Calculated properties

InScZnO4 (R3m)
functional: GGA-PBEsol
unit-cell parameter a: 3.395 Å
unit cell dimension c: 26.38 Å

GeBi2Sb2Te7 (P-3m1), P substituting for Te (next to 3 Ge and 3 Sb), 1 in 21
functional: rev-vdW-DF2
unit-cell parameter a: 4.311 Å
unit cell dimension c: 23.74 Å
average of the 6 shortest interatomic distances from the doping site: 2.820 Å
change in average atomic volume: -2.032 %

In4Se3S (P3m1), Bi substitutional on Se (Bi_Se) (site 1 of 3), 1 in 12
functional: PBE+D3(BJ)
unit-cell parameter a: 4.004 Å
unit cell dimension c: 16.64 Å
average of the 3 shortest interatomic distances from the doping site: 2.919 Å
change in average atomic volume: 1.261 %

HfZr4C2N3 (Cm), O substitutional on C (O_C) (next to 2 Hf and 4 Zr), 1 in 6
functional: GGA-PBE
unit-cell parameter a: 10.85 Å
unit-cell parameter b: 3.275 Å
unit cell dimension c: 8.020 Å
average of the 6 shortest interatomic distances from the doping site: 2.386 Å
change in average atomic volume: -0.302 %

ZrTiPd2Sn2 (P-4m2), Cu substituting for Pd, 25% Cu
functional: GGA-PBEsol
unit-cell parameter a: 4.378 Å
unit cell dimension c: 6.190 Å
average of the 8 shortest interatomic distances from the doping site: 2.650 Å
change in average atomic volume: -1.630 %

copper silver sulfide (AgCuS) (Cmcm), under +1.5% of biaxial strain in the (001) plane
functional: GGA-PBE
unit-cell parameter a: 4.033 Å
unit-cell parameter b: 6.940 Å
unit cell dimension c: 8.354 Å
experiment: AgCuS (Cmcm): a = 4.06, b = 6.66, c = 7.99 Å (diffraction, on the paper's own axes)

HfSn2S6 (C2/m), As substitutional on S (As_S) (next to 3 Sn), 1 in 18
functional: PBE+D3(BJ)
unit-cell parameter a: 12.83 Å
unit-cell parameter b: 3.671 Å
unit cell dimension c: 8.617 Å
average of the 3 shortest interatomic distances from the doping site: 2.701 Å
change in average atomic volume: -1.611 %

Sn5Ge11 (Pm)
functional: r2SCAN meta-GGA
unit-cell parameter a: 7.299 Å
unit-cell parameter b: 4.213 Å
unit cell dimension c: 13.83 Å
ρ_calc: 5.438 g cm⁻³
⟨dNN⟩: 2.520 Å
conventional unit cell angle β: 90.05 °

MoSSe (P-6m2)
functional: r2SCAN+rVV10
unit-cell parameter a: 3.239 Å
unit cell dimension c: 12.76 Å

Sr2HfSnO6 (I4/m)
functional: GGA-PBE
unit-cell parameter a: 5.769 Å
unit cell dimension c: 8.303 Å

InAlPSb (P3m1), Cd substitutional on In (Cd_In), 1 in 9
functional: r2SCAN meta-GGA
unit-cell parameter a: 4.183 Å
unit cell dimension c: 7.129 Å
average of the 4 shortest interatomic distances from the doping site: 2.678 Å
change in average atomic volume: -0.923 %

Y3Au3Sb4 (I-43d)
functional: r2SCAN meta-GGA
unit-cell parameter a: 9.906 Å
experiment: a = 9.821 Å (Au3Y3Sb4 type)

TiTaSi4 (F222), Al substitutional on Si (Al_Si) (14-fold site), 1 in 24
functional: GGA-PBEsol
unit-cell parameter a: 4.795 Å
unit-cell parameter b: 8.243 Å
unit cell dimension c: 8.585 Å
average of the 14 shortest interatomic distances from the doping site: 2.832 Å
change in average atomic volume: 0.536 %

Hf4ZrNbN6 (P3m1), Pb substitutional on Hf (Pb_Hf) (site 1 of 4), 25% Pb
functional: r2SCAN meta-GGA
unit-cell parameter a: 3.213 Å
unit cell dimension c: 17.48 Å
average of the 6 shortest interatomic distances from the doping site: 3.103 Å
change in average atomic volume: 13.57 %

germanium monophosphide (GeP), Te substitutional on P (Te_P) (site 1 of 3) in a sheet, 1 in 18
functional: DFT-LDA
unit-cell parameter a: 3.632 Å
unit-cell parameter b: 20.97 Å
geometric thickness (center to center of the outermost atoms): 4.916 Å
average of the 3 shortest interatomic distances from the doping site: 2.647 Å
ΔA_atom/A_atom: 1.509 %

Sr3CrN3 (P63/m), In substituting for Cr, 1 in 4
functional: GGA-PBE
unit-cell parameter a: 7.881 Å
unit cell dimension c: 5.270 Å
average of the 3 shortest interatomic distances from the doping site: 2.176 Å
change in average atomic volume: 1.741 %